First-principles data

crystal & space group & case & method & band gap in the paramagnetic state (frontier-band DMFT) [eV] & persistent local magnetic moment along one axis in the paramagnetic state (frontier-band DMFT) [μB] & measured \\
\hline
layered LiTiO$_2$ & - & bands: r2scan, kelvin: 600 & r2SCAN+DMFT on the frontier bands at 600 K, paramagnetic & 0.0 & 0.5 & - \\
corundum-type V2O3 & R-3c & bands: r2scan, kelvin: 600 & r2SCAN+DMFT on the frontier bands at 600 K, paramagnetic & 0.0 & 1.7 & V2O3 (C2/c): band gap = 0.6 eV (at an unstated temperature) \\
LiBa$_3$RuNb$_4$O$_{15}$ & #26 & u: 2.8, bands: r2scan, kelvin: 600 & r2SCAN+DMFT on the frontier bands at 600 K with U = 2.8 eV, paramagnetic & 0.0 & 0.5 & - \\
MoOCl2 & Immm & - & r2SCAN+DMFT on the frontier bands at 600 K, paramagnetic & 0.0 & 0.5 & - \\
AcRuO$_3$ & #221 & bands: r2scan, kelvin: 600 & r2SCAN+DMFT on the frontier bands at 600 K, paramagnetic & 0.0 & 0.6 & - \\